## orthorhombic perovskite SrZrO₃ [Pnma, orthorhombic]
SevenNet-l3i5 (machine-learned potential) results
E_form: -3.25 eV/atom
observed: formation enthalpy = -1768 kJ/mol (orthorhombic perovskite, powder, 298.15 K, emf third-law analysis combined with binary oxide data)

## AuInSn [P3m1], (11-20) surface, 5.6 Å film
DFT (PBE) results
near-Fermi-level density of states (DOS, window half-width ≈ 0.2 eV): 0.592 states/eV per atom

## CaPd₂Ge₂ [I4/mmm, tetragonal], calcium-site strontium, 1/5 substitution
DFT (PBEsol) results
near-Fermi-level density of states (DOS, window half-width ≈ 0.4 eV): 0.521 states/eV per atom

## CoAuIn₂Al₂(112̄0) slab [R3̄m, rhombohedral], film 6.3 angstroms in thickness
DFT (r2SCAN) results
surface energy per unit area: 1.11 J/m^2

## Ge₃Si₃N₈ [P6̄, hexagonal], nitrogen-site carbon (next to 3 Si), 1/16 substitution
DFT (PBEsol) results
cell parameter a: 7.899 Å
cell length c: 2.990 Å
⟨d_NN⟩ (dopant site, 3-fold coordination): 1.823 Å
ΔV/V (per-atom volumes): 1.540 %

## InGa2Al2As5 [Cm], neutral As vacancy (next to 1 Ga and 3 In), 30-atom cell
hybrid DFT (HSE06) results
calculated largest spacing between adjacent energy levels near the Fermi level: 0.556 eV
calculated electronic gap between occupied and empty levels: 0.000 eV
net spin magnetisation per cell: 1 μB
largest atomic spin magnetic moment: 0.129 μB

## HfWC, (11-20) film, about 8 Å thick, with Ta for the outermost Hf
DFT (LDA) results
calculated bandgap energy: 0.00 eV

## GeSiO₄(100) slab [Pmn2₁, orthorhombic], film 8.3 angstroms in thickness
DFT (PBEsol) results
surface energy per unit area: 2.26 J/m^2

## Sc3InN4 [C2/m], (010) surface, 4.8 Å film
DFT (PBEsol) results
E_vac − E_F: 3.84 eV

## TaNb2CN2 [Pm]
PET-OMAD-S (machine-learned potential) results
E_form: -0.96 eV/atom

## sulvanite Cu3NbS4 [P-43m]
DFT (PBEsol) results
cell parameter a: 5.413 Å
observed: a = 5.5 Å (X-ray diffraction)

## kieserite-type MgH2SeO5 [C2/c]
DFT (PBE) results
cell parameter a: 6.994 Å
unit-cell parameter b: 8.297 Å
cell length c: 7.755 Å

## Si₂GeN₄ [P2₁/m, monoclinic]
DFT (PBE) results
static dielectric constant ε_0: 8.8

## Hf2VCN2 [Imm2], (010) surface, 6.6 Å film
DFT (PBEsol) results
E_vac − E_F: 3.12 eV

## Na₂CdS₂ [Ibam, orthorhombic]
DFT (PBEsol) results
electron band mass: 0.23 mₑ

## Li5Al4 [P-3m1], (10-10) surface, 3.8 Å film
DFT (PBE) results
remark: doubtful: it includes the strain energy of another functional's geometry
surface energy per unit area: 0.89 J/m^2